Q: What does DFT (LDA) give for VTa3Si4 (Pmm2)?
A: The density of states within about 0.2 eV of the Fermi level is 0.395 states/eV per atom.

Task: estimate the PET-OMAD-S (machine-learned potential) result for Ta₂HfSi₃C₆ (P3m1, trigonal).
Answer: lowest optical phonon at the zone centre (negative if imaginary) 38.83 cm⁻¹

Q: What does DFT (r2SCAN) give for TaVN2 (P-6) (at 6 GPa)?
A: The computed band gap is 0.00 eV.

Task: estimate the DFT (PBEsol) result for WTiGe (P6̄2m, hexagonal) (at 12 GPa).
Answer: volume 14.6 Å³/atom

Task: estimate the TPSS result for SnPd (Pnma, orthorhombic).
Answer: volume 19.2 Å³/atom
When it is measured, the volume is 18.74 Å³/atom (diffraction).

Task: estimate the DFT (PBEsol) result for SnInAu₂Li₄ (R3m, rhombohedral).
Answer: density of states within about 0.2 eV of the Fermi level 0.282 states/eV per atom

Task: estimate the GW (G₀W₀@PBE) result for HAlO₂ (Pmn2₁, orthorhombic) (at 2.5 GPa).
Answer: computed smallest direct gap 8.558 eV

Q: What does DFT (LDA) give for Ga₄Te₂SeS (P3m1, trigonal) (-1.2% biaxial strain in the (0001) plane)?
A: The computed smallest direct gap is 0.231 eV.